With DFT-PBEsol, we obtain for Li4NaF5 (I4/mmm) a unit-cell parameter a of 2.984 angstrom, a length of lattice vector c of 20.53 angstrom, a mass density of 2.648 g/cm³, an average nearest-neighbor distance of 1.969 angstrom, a shortest Li–X distance (X in the first shell) of 1.929 angstrom and a longest Li bond length in the first coordination shell of 2.222 angstrom.

With DFT (LDA), we obtain for A15 Mo3Ga (Pm-3n) (+2.25% biaxial strain in the (001) plane) a D(E) averaged from about 0.2 eV below to about 0.2 eV above EF of 0.482 states/eV per atom.

Calculations on Dion–Jacobson layered perovskite CsLaNb2O7 (uniaxial [001] strain of +0.75%) with DFT-PBEsol yield a calculated E_gap of 1.58 eV.

With Stillinger-Weber (force field), we obtain for Hg4TeSe2S (P-42m) an elastic tensor component C44 of 22.31 GPa, a polycrystalline Poisson's ratio ν (Hill average) of 0.343, a longitudinal wave speed cL in a polycrystal of 3.080 km/s, a transverse wave speed cT in a polycrystalline solid of 1.506 km/s and a θD from the mean sound velocity of 164.6 K.

Calculations on Hf3ZrO8 (P-4m2) with DFT-PBE (remark: doubtful) yield a hole effective mass (harmonic mean over directions) of 1.260 m₀.

Calculations on 1T-TiSe2 (P-3m1, no. 164) (biaxially strained by +1% in the (0001) plane) with PBE+D3(BJ) yield a strain component in the direction normal to (0001) of -0.481 %.

With DFT-PBEsol, we obtain for PtCu2 (P-3m1) a (ρλ)_ab of 7.143 10⁻¹⁶ Ω m² and a ρλ figure of merit for c-axis transport of 10.79 10⁻¹⁶ Ω m².

Calculations on Zr2FePt3 (R-3m, no. 166) with DFT-PBEsol yield a cell volume per atom of 16.4 Å3/atom.

Calculations on TiSiO4 (Pmma, no. 51) (biaxially strained by +0.75% in the (001) plane) with vdW-DF-cx yield a cell volume per atom of 20.8 Å3/atom.

With DFT-PBE, we obtain for ordered Hf0.5Zr0.5Se2 (Pc, no. 7) (remark: doubtful: it includes the strain energy of another functional's geometry) a formation energy of -1.25 eV atom⁻¹.

With PBE+D3(BJ), we obtain for α-HgS a cell volume per atom of 23.8 Å3/atom. As measured, it has a volume of 23.55 Å³/atom (diffraction).

With DFT-PBEsol, we obtain for ordered Ga0.5Al0.5Sb (P3m1, no. 156) (biaxially strained by -1% in the (10-10) plane) a calculated E_gap of 0.37 eV.

With PET-OMat-S (machine-learned potential), we obtain for GaBSb2 (P-4m2, no. 115) (at 4 gigapascals) a cell volume per atom of 22.6 Å3/atom.

Calculations on In3GaP4 (P-43m) with GW (G0W0 from PBE) yield a calculated Eg^dir of 1.377 eV. In the lab, In0.75Ga0.25P (P63mc) shows a band gap of 1.6 eV (nanostructure, 10 K, photoluminescence assigned to band-to-band emission).

With MACE-MPA-0 (machine-learned potential), we obtain for NaLaTi2O6 (P4/mmm, no. 123) (shear strain of +3.38% between the [110] and [001] directions) a strain energy Es of 3.669 meV/atom and a shear component of the stress tensor of 2.895 GPa.

Calculations on ordered TaAs0.5P0.5 (Imm2, no. 44) (uniaxial [010] strain of +0.5%) with r²SCAN+rVV10 yield a D(E) averaged from about 0.2 eV below to about 0.2 eV above EF of 0.129 states/eV per atom.

Calculations on HfTiVN3 (I4mm, no. 107) with MACE-MPA-0 (machine-learned potential) yield a cell volume per atom of 10.2 Å3/atom.

With DFT-PBEsol, we obtain for LaYV2O6 (P4/mmm) (remark: doubtful: it includes the strain energy of another functional's geometry) a formation energy of -3.08 eV atom⁻¹.

With DFT-PBEsol, we obtain for an atomically thin sheet of WS2 (uniaxially strained in-plane by +1.6%, normal to a shortest lattice vector) a strain energy Es of 3.265 meV/atom and a uniaxial stress (tension positive) of 2.262 N/m.

Calculations on ordered W0.5Mo0.5S1.5Te0.5 (P3m1, no. 156) (biaxially strained by +0.8% in the (0001) plane) with PBE+D3(BJ) yield a strain energy Es of 1.766 meV/atom and a half-trace of the in-plane stress tensor (compression negative) of 1.989 GPa.

Calculations on HfV (P-6m2, no. 187) with DFT-PBEsol yield a unit-cell parameter a of 3.022 angstrom, a length of lattice vector c of 4.479 angstrom, a mass density of 10.75 g/cm³ and an average nearest-neighbor distance of 2.839 angstrom.

Calculations on Fe2PdNi9 (Cmmm) with MACE-MPA-0 (machine-learned potential) yield a Hill shear modulus of 90.38 GPa, an E_VRH of 236.0 GPa, a polycrystalline Poisson's ratio ν (Hill average) of 0.305, a longitudinal wave speed cL in a polycrystal of 5.994 km/s, a transverse wave speed cT in a polycrystalline solid of 3.172 km/s and a θD from the mean sound velocity of 467.7 K.

With PW91, we obtain for Cs5RbBr6 (P2/m) (-1.6% uniaxial strain along [100]) a strain energy Es of 0.691 meV/atom and a longitudinal stress in uniaxial tension (+) or compression (−) of -0.352 GPa.

With MACE-MPA-0 (machine-learned potential), we obtain for Ba6SiN2Te (P-6m2) an elastic tensor component C11 of 52.50 GPa, an elastic tensor component C12 of 20.98 GPa, an elastic tensor component C13 of 7.11 GPa, an elastic tensor component C33 of 51.58 GPa and an elastic tensor component C44 of -28.70 GPa.